gallium(III) antimonide [F-43m], on the lattice of InSb by DFT-PBE -> bulk modulus B 15 GPa [measured: unstrained GaSb (zincblende, F-43m): bulk modulus 56 GPa]
lithium calcium germanate [I-42m], -1.5% biaxial strain in the (001) plane by DFT-PBEsol (remark: without LO-TO splitting) -> top zone-centre optical mode 712 cm^-1
cubic LaAlO3 [Pm-3m], +0.8% biaxial strain in the (001) plane by DFT-PBEsol (remark: doubtful) -> directional harmonic mean hole mass ⟨1/mh*⟩⁻¹ 0.892 m0
anhydrite II (anhydrous calcium sulfate), -1.5% biaxial strain in the (010) plane by DFT (LDA) -> computed Eg^dir 6.726 eV
Ti₅Nb [Pmm2], -2% biaxial strain in the (001) plane by PET-OMAD-S (machine-learned potential) -> E_strain 9.167 meV atom⁻¹, average in-plane normal stress (+ tensile, − compressive) -4.564 GPa
β-trisilicon tetranitride, -0.8% uniaxial strain along [0001] by SevenNet-l3i5 (machine-learned potential) -> E_strain 0.992 meV atom⁻¹, σ (uniaxial, tension positive) -3.763 GPa
TiTe2 [Pa-3] by DFT-r2SCAN -> density of states N(E) averaged over approximately EF ± 0.4 eV 0.507 states/eV per atom, near-EF spin polarization 35.56 %, highest spin magnetic moment among all atomic sites 1.392 μ_B
Sr2HfTiO6 [I4/m] by DFT-PBEsol -> atomic volume 12.6 Å3/atom
WSeTe, sheet, +1% biaxial strain in its plane by DFT-PBEsol -> computed Eg 1.37 eV
Y3GaP4 [Pm-3m] by DFT (LDA) (remark: doubtful) -> density of states N(E) averaged over approximately EF ± 0.2 eV 0.313 states/eV per atom
monoclinic gallia, +2.4% biaxial strain in the (001) plane by MACE-MPA-0+D3(BJ) (machine-learned potential) -> E_strain 12.11 meV atom⁻¹, average in-plane normal stress (+ tensile, − compressive) 7.356 GPa
Ba₂HgB₂O₆ [R-3m] by MACE-MPA-0 (machine-learned potential) -> atomic volume 14.7 Å3/atom
Mo3ReS8 [P-6m2], +3% biaxial strain in the (0001) plane by PBE+D3(BJ) (remark: doubtful) -> density of states N(E) averaged over approximately EF ± 0.4 eV 0.264 states/eV per atom, near-EF spin polarization 17.09 %
Fe3CoPtNi [P4mm], +0.5% biaxial strain in the (001) plane by SevenNet-l3i5 (machine-learned potential) -> atomic volume 11.9 Å3/atom
alpha-caesium lead iodide by DFT-PBE -> Poisson's ratio νH in the Hill approximation 0.306, vL (polycrystal) 2.277 km s⁻¹, polycrystalline shear wave velocity 1.203 km s⁻¹, Debye temperature (elastic) 106.8 K
LaPtGe [I4₁md] by DFT-PBE -> atomic volume 23.3 Å3/atom
Ac₂ZnSn [Fm-3m], +0.5% biaxial strain in the (001) plane by DFT-r2SCAN -> density of states N(E) averaged over approximately EF ± 0.2 eV 0.784 states/eV per atom, average Fermi velocity 4.025 10⁵ m/s, E_strain 0.277 meV atom⁻¹, average in-plane normal stress (+ tensile, − compressive) 0.259 GPa
Al₂InGaS₆ [R3] by DFT (LDA) -> atomic volume 18.0 Å3/atom
Be2Zn2STe3 [Cm], +3% biaxial strain in the (001) plane by DFT-PBEsol -> E_strain 12.57 meV atom⁻¹, average in-plane normal stress (+ tensile, − compressive) 2.925 GPa
Mg3Zn5Se8 [Pm] by DFT-r2SCAN -> computed Eg 2.32 eV
La₃YO₆ [R-3], -1% biaxial strain in the (0001) plane by MACE-MPA-0 (machine-learned potential) -> atomic volume 17.6 Å3/atom
molybdenum monophosphide [P-6m2] by DFT-r2SCAN -> atomic volume 14.4 Å3/atom [measured: volume 14.35 Å³/atom (diffraction)]
PtSTe [P-6m2] by DFT-PBE -> density of states N(E) averaged over approximately EF ± 0.2 eV 0.560 states/eV per atom
SrZrN₂ [R-3m], -1.6% biaxial strain in the (0001) plane by DFT (LDA) (remark: without LO-TO splitting) -> top zone-centre optical mode 620 cm^-1
CdCuO₂ [P3m1] by DFT (LDA) -> density of states N(E) averaged over approximately EF ± 0.2 eV 0.733 states/eV per atom, highest spin magnetic moment among all atomic sites 0.002 μ_B
PdTe2 [P-3m1] by DFT-PBEsol -> density of states N(E) averaged over approximately EF ± 0.2 eV 0.479 states/eV per atom
Ag₃Sn₄ [Amm2] by MS2 (remark: doubtful: it includes the strain energy of another functional's geometry) -> formation energy from the elements 0.03 eV atom⁻¹
Y2Co2Hg [P4/mbm] by DFT-PBE -> formation energy from the elements -0.25 eV atom⁻¹
tetragonal Ru2Si3 [P-4c2], -3% uniaxial strain along [001] by DFT-PBEsol -> atomic volume 13.5 Å3/atom [measured: unstrained Ru2Si3 (P-4c2): volume 13.47 Å³/atom (diffraction)]
KNi₂Hg₉ [P6/mmm] by DFT-PBEsol -> computed Eg 0.00 eV
AgCuIn₄ [I422], +3% uniaxial strain along [001] by DFT-PBEsol (remark: without LO-TO splitting) -> top zone-centre optical mode 172 cm^-1
W₂MoS₉ [Cmmm] by TPSS -> atomic volume 28.0 Å3/atom